{"formula": "TlPtF3", "sg": "Pm-3m, No. 221", "xc": "PBEsol", "ΔHf [eV per atom]": -1.10}
{"formula": "Sn4CdS4Te", "sg": "I4/m, No. 87", "case": "at the lattice parameters of Pb4CdS4Te", "xc": "sX-LDA", "calculated direct band gap [eV]": 1.038}
{"formula": "Ti2WAl2", "sg": "C2/m", "case": "at 15 GPa", "xc": "r2SCAN", "volume per atom [Å³/atom]": 14.6}
{"formula": "Cs4TaV3N8", "sg": "P-4m2", "case": "on the lattice of Cs4TaNb3N8", "xc": "PBEsol", "remark": "doubtful", "direction-averaged hole mass mh (harmonic mean) [m_e]": 0.311}
{"formula": "Ti2FePt9", "sg": "P4/mmm, No. 123", "xc": "LDA", "remark": "not the ground state", "magnetization M [Bohr magnetons per atom]": 0.39}
{"formula": "Cs2AuP", "sg": "Cmcm, No. 63", "xc": "HSE06", "volumetric mass density [g/cm3]": 5.745, "mean nearest-neighbor separation [angstrom]": 3.027, "cell parameter a [angstrom]": 10.97, "b-axis length [angstrom]": 7.697, "c-axis lattice parameter [angstrom]": 6.762, "average of the 2 shortest interatomic distances from the P site [angstrom]": 2.401}
{"formula": "HfTi3Co2Au2", "sg": "Cm, No. 8", "case": "under 10 GPa", "xc": "r2SCAN", "longest Au bond length in the first coordination shell [angstrom]": 2.813, "(V − V0)/V0 [%]": -5.738}
{"formula": "CdCrF6", "sg": "R-3", "xc": "PBEsol", "magnetization M [Bohr magnetons per atom]": 0.25}
{"formula": "RbPbBr3", "sg": "R-3c, No. 167", "xc": "evGW0@r2SCAN", "calculated direct band gap [eV]": 3.733}
{"formula": "Ru2Al3", "sg": "I4/mmm", "xc": "PBEsol", "average DOS within approximately ±0.2 eV of the Fermi level [states/eV per atom]": 0.282}
{"formula": "GdAu2Ge2", "sg": "I4/mmm, No. 139", "xc": "PBEsol", "volume per atom [Å³/atom]": 19.5}
{"formula": "ordered Hf0.75Zr0.25O2", "sg": "I-42m, No. 121", "case": "+2% (001) biaxial strain", "xc": "r2SCAN", "strain along the (001) plane normal [%]": -0.787}
{"formula": "Cu2CdSnTe4", "sg": "Ama2, No. 40", "xc": "r2SCAN", "volume per atom [Å³/atom]": 30.2}
{"formula": "HfPd6Al", "sg": "Cmmm, No. 65", "case": "chemically ordered, Cmmm", "xc": "PBEsol", "average DOS within approximately ±0.4 eV of the Fermi level [states/eV per atom]": 0.499, "energy difference ΔE with respect to the P4/mmm ordered configuration [meV per atom]": 15.07}
{"formula": "Fe12Mn3Ni", "sg": "Pm-3m, No. 221", "xc": "PET-OMat-S (machine-learned potential)", "speed of sound (longitudinal, polycrystalline) [km s⁻¹]": 5.685, "shear sound speed (polycrystalline) [km s⁻¹]": 3.043, "Debye temperature from elastic wave velocities [K]": 450.8}
{"formula": "AuNiCo6In4", "sg": "P3m1", "xc": "r2SCAN", "volumetric mass density [g/cm3]": 9.979, "mean nearest-neighbor separation [angstrom]": 2.557, "cell parameter a [angstrom]": 4.310, "c-axis lattice parameter [angstrom]": 11.05, "average of the 14 shortest interatomic distances from the Ni site [angstrom]": 2.874}
{"formula": "As2SO2", "sg": "P1", "case": "P1 order with 56% unlike pairs", "xc": "SCAN", "remark": "doubtful: it includes the strain energy of another functional's geometry", "energy difference ΔE with respect to the C2 ordered configuration [meV per atom]": -24.23}
{"formula": "Sc2Ni2S7", "sg": "Fd-3m, No. 227", "xc": "r2SCAN", "volumetric mass density [g/cm3]": 3.730, "mean nearest-neighbor separation [angstrom]": 2.331, "cell parameter a [angstrom]": 11.54, "average first-shell bond length around the S site [angstrom]": 2.326}
{"formula": "Cd4CuO5", "sg": "I4/m, No. 87", "xc": "MACE-MPA-0 (machine-learned potential)", "lowest zone-centre optic mode frequency (negative when imaginary) [1/cm]": 99.83}
{"formula": "cubic perovskite CaVO3", "case": "at the lattice parameters of SrVO3", "xc": "PBEsol", "remark": "doubtful", "highest spin magnetic moment among all atomic sites [Bohr magnetons]": 0.278}
{"formula": "Mn2B3", "sg": "Cmcm, No. 63", "case": "ferromagnetically ordered", "xc": "HSE06", "average DOS within approximately ±0.2 eV of the Fermi level [states/eV per atom]": 0.194, "electron spin polarization in an energy window around EF [%]": 36.83, "highest spin magnetic moment among all atomic sites [Bohr magnetons]": 2.861}
{"formula": "TiPtSn", "sg": "P63/mmc, No. 194", "xc": "r2SCAN", "volumetric mass density [g/cm3]": 11.40, "mean nearest-neighbor separation [angstrom]": 2.729, "cell parameter a [angstrom]": 4.582, "c-axis lattice parameter [angstrom]": 5.794, "average of the 11 shortest interatomic distances from the Sn site [angstrom]": 2.893}
{"formula": "rhombohedral KNbO3", "case": "+2% (10-10) biaxial strain", "xc": "PBEsol", "volume per atom [Å³/atom]": 13.2, "measured": "unstrained KNbO3 (P4mm): volume = 12.98 Å³/atom (diffraction)"}
{"formula": "YbPt", "sg": "Pm-3m, No. 221", "case": "+1.2% (111) biaxial strain", "xc": "PBEsol", "average DOS within approximately ±0.2 eV of the Fermi level [states/eV per atom]": 0.235, "average Fermi velocity [10⁵ m/s]": 2.948, "strain energy per atom [meV per atom]": 3.073, "avg. in-plane stress (+ = tension) [GPa]": 2.143}